{"compound": "KOH", "space_group": "P2_1/c", "method": "PBE", "a-axis lattice constant [Å]": 5.774, "lattice parameter b [Å]": 3.997, "c lattice constant [Å]": 8.022, "∠(a, c) [deg]": 110.95, "experiment": "a = 5.947 Å (77 K, neutron powder diffraction, on the paper's own axes)"}
{"compound": "marcasite FeTe2", "space_group": "Pnnm", "method": "r2SCAN", "spin magnetic moment of Fe [μ_B]": 3.16}
{"compound": "bromellite (BeO)", "method": "r2SCAN+D4", "remark": "the highest polar mode's", "zone-centre transverse optical phonon frequency [cm⁻¹]": 744, "experiment": "zone-centre TO phonon 684 cm⁻¹ (wurtzite, single crystal, A1)"}
{"compound": "Bi2O2Se", "space_group": "I4/mmm", "method": "r2SCAN+rVV10", "ΔHf [eV/atom]": -1.11, "experiment": "formation enthalpy -0.907 eV per atom (give or take 0.035, at 298 K, from decomposition pressures)"}